Task: estimate the r²SCAN result for CaGeO3 perovskite [Pnma] (-1.5% biaxial strain in the (100) plane) (remark: without LO-TO splitting).
Answer: highest Γ-point phonon frequency 817 cm⁻¹

Task: estimate the rVV10 result for HfV2S6 [P-31m].
Answer: net magnetization 0.22 μ_B/atom

Q: What does LDA give for monoclinic SiAs [C2/m]?
A: The atomic volume is 21.3 Å³ per atom.

Q: What does HSE06 give for Rh2NiAl [P4/mmm]?
A: The K_0 is 232 GPa.

Q: What does AM05 give for Al2B2P3As [P3m1]?
A: The atomic volume is 16.2 Å³ per atom.

Q: What does r²SCAN give for Pt2CuAl [P4/mmm]?
A: The ab-plane ρ × λ is 24.47 10⁻¹⁶ Ω m² and the ρ × λ parallel to the c axis is 15.81 10⁻¹⁶ Ω m².

Q: What does r²SCAN give for D022-Mn3Ga [I4/mmm] (+2% uniaxial strain along [001], other dimensions held)?
A: The density of states within about 0.2 eV of the Fermi energy is 0.540 states/eV per atom, the Fermi velocity averaged over the Fermi surface is 3.286 10⁵ m/s, the spin polarisation near the Fermi level is -65.75 %, the maximum atom-resolved spin moment is 3.855 μ_B, the energy difference ΔE with respect to the unstrained lattice is 2.528 meV atom⁻¹ and the uniaxial stress (tension positive) is 3.049 GPa.
Experimentally, unstrained Mn3Ga (I4/mmm) has an ordered moment of 3 μB (powder, for Mn, neutron diffraction).

Task: estimate the PET-OMAD-S (machine-learned potential) result for In3Al3P2Sb4 [P3m1] (at 6 GPa).
Answer: lowest ω_opt(Γ) (< 0 if imaginary) 21.28 cm⁻¹

Q: What does r²SCAN give for C11b Cr2Al [I4/mmm] (+0.8% biaxial strain in the (110) plane)?
A: The lattice strain perpendicular to the (110) planes is -0.490 %.

Task: estimate the LDA result for TaRu2Co [P4/mmm].
Answer: enthalpy of formation -0.22 eV atom⁻¹

Task: estimate the PET-OMat-S (machine-learned potential) result for YHfGe [P4/nmm] (remark: without LO-TO splitting).
Answer: highest Γ-point phonon frequency 178 cm⁻¹

Task: estimate the PET-OMat-S (machine-learned potential) result for ordered AlP0.6Sb0.4 [I-4m2].
Answer: lowest ω_opt(Γ) (< 0 if imaginary) 53.63 cm⁻¹, average lattice thermal conductivity at 300 K 17.70 W/mK, κ_ph(300 K) perpendicular to the c axis 22.55 W/mK and mean phonon thermal conductivity κ_ph at 300 K, excluding phonon-isotope scattering 17.82 W/mK

Q: What does PBEsol give for LuInOSe2 [P4/nmm]?
A: The theoretical band gap E_g is 0.50 eV.

Task: estimate the HISS result for CoGa2Se4 [I-42m] (-1.5% biaxial strain in the (001) plane).
Answer: theoretical band gap E_g 2.83 eV

Q: What does PET-OMat-S (machine-learned potential) give for LiMgBi [R-3m]?
A: The Voigt–Reuss–Hill shear modulus is 17.73 GPa, the Hill Young's modulus E_H is 43.86 GPa, the Voigt-Reuss-Hill Poisson ratio ν_VRH is 0.237, the isotropic aggregate V_P is 3.209 km s⁻¹, the polycrystalline shear wave velocity is 1.884 km s⁻¹ and the Debye temperature (elastic) is 208.2 K.

Q: What does MACE-MPA-0 (machine-learned potential) give for In3PAs2 [I4/mmm]?
A: The Voigt–Reuss–Hill shear modulus is 28.89 GPa, the Hill Young's modulus E_H is 75.88 GPa, the elastic stiffness c11 is 107.4 GPa, the elastic stiffness c12 is 62.84 GPa, the elastic stiffness c13 is 37.24 GPa and the elastic stiffness c33 is 121.4 GPa.